First-principles data

Cs₃Bi₂Br₉ (cesium bismuth bromide) (#164) by r2SCAN+D4 => formation energy per atom -1.4 eV atom⁻¹
L21 Ni₂NbAl by r2SCAN0 => formation energy per atom -0.4 eV atom⁻¹
β-LiAl (Fd-3m) by r2SCAN+rVV10 => formation energy per atom -0.2 eV atom⁻¹ [experiment: formation enthalpy = -48.6 kJ/mol (experimental value quoted from Barin's thermochemical tables)]
Ag7PbP3S12 (P21/c) by HSE06+D3 => formation energy per atom -0.3 eV atom⁻¹
LaB₄ (lanthanum boride) (#127) by revPBE => formation energy per atom -0.6 eV atom⁻¹
mullite-type Bi₂Ga₄O₉ by r2SCAN+rVV10, corrected for spin-orbit coupling => formation energy per atom -1.8 eV atom⁻¹
Hg₃AsS₄Cl (#186) by SCAN => formation energy per atom -0.3 eV atom⁻¹
AuCu3-type YbIn₃ by vdW-DF-cx => formation energy per atom -0.4 eV atom⁻¹